How well do first-principles methods describe SrPd5 (P6/mmm)?

### Lattice constant c
| source | value | notes |
|---|---|---|
| r2SCAN meta-GGA | 4.388 Å | calculated |
| DFT-LDA | 4.317 Å | calculated |
| DFT (PBEsol) | 4.358 Å | calculated |
| lab | 4.42 Å | quoted from Pearson's handbooks |
| lab | 4.416 Å | Cu5Ca type, X-ray diffraction |
| lab | 4.392 Å | diffraction |

### Volume
| source | value | notes |
|---|---|---|
| PET-OMAD-S (machine-learned potential) | 18.08 Å³/atom | calculated |
| MACE-MPA-0 (machine-learned potential) | 19.27 Å³/atom | calculated |
| DFT (PBEsol) | 18.07 Å³/atom | calculated |
| r2SCAN+rVV10 | 18.27 Å³/atom | calculated |
| vdW-DF2 | 20.91 Å³/atom | calculated |
| PET-MAD-S 1.6 (machine-learned potential) | 18.55 Å³/atom | calculated |
| PET-OMat-S (machine-learned potential) | 19.09 Å³/atom | calculated |
| WC | 18.12 Å³/atom | calculated |
| HSE06 hybrid DFT | 18.75 Å³/atom | calculated |
| DFT (PBE) | 19.12 Å³/atom | calculated |
| r2SCAN meta-GGA | 18.55 Å³/atom | calculated |
| DFT-LDA | 17.51 Å³/atom | calculated |
| r2SCAN+SOC | 18.56 Å³/atom | calculated |
| rev-vdW-DF2 | 18.8 Å³/atom | calculated |
| lab | 18.37 Å³/atom | diffraction |
| lab | 18.66 Å³/atom | diffraction |

### Lattice constant a
| source | value | notes |
|---|---|---|
| DFT-LDA | 5.309 Å | calculated |
| r2SCAN meta-GGA | 5.413 Å | calculated |
| DFT (PBEsol) | 5.36 Å | calculated |
| lab | 5.41 Å | quoted from Pearson's handbooks |
| lab | 5.411 Å | Cu5Ca type, X-ray diffraction |